Calculated properties

Within r2SCAN meta-GGA, Ir2ZrSi2 (I4/mmm) is found to have a volume of 15.5 Å3/atom.

LuCoF5 (C2/c) was studied in WC, where its maximum site-projected spin moment equals 2.689 Bohr magnetons.

Within vdW-DF-C09, ordered CdS0.8Se0.2 (I4/m) is found to have a volume of 20.5 Å3/atom.

Within HSE06 hybrid DFT, Cu2CdGeS3Te (Cm) is found to have a volume of 22.1 Å3/atom.

Sn2IrLiO6 (R3) was studied in MACE-MPA-0 (machine-learned potential) (remark: without LO-TO splitting), where its ω_max(Γ) equals 578 1/cm.

Within r2SCAN+rVV10, B1 rubidium hydride is found to have an incompressibility of 13 GPa. In the lab, it shows a bulk modulus of 10 GPa (powder, high-pressure X-ray diffraction).

SnMgP2O8 (C2/m) (-1% biaxial strain in the (010) plane) was studied in DFT (PBEsol), where its volume equals 11.3 Å3/atom.

CuAgB2Se4 (I-4) was studied in r2SCAN meta-GGA, where its volume equals 18.1 Å3/atom.

Cd5Mg2S5Se2 (Cm) was studied in DFT-LDA, where its calculated bandgap equals 1.00 eV.

Within r2SCAN+rVV10, MgSc2GeO5 (P3m1) is found to have an effective mass of electrons of 1.32 m_0.

Within DFT (PBEsol), Ag6GeSO8 (I41/amd) (-0.5% biaxial strain in the (001) plane) is found to have a volume of 13.5 Å3/atom. When unstrained Ag6GeSO8 (I41/amd) is measured, the volume is 14.42 Å³/atom (diffraction).

BiCo2SbO6 (R-3) (spins ferromagnetic) was studied in optB88-vdW, where its net magnetic moment μ equals 0.60 μ_B/atom.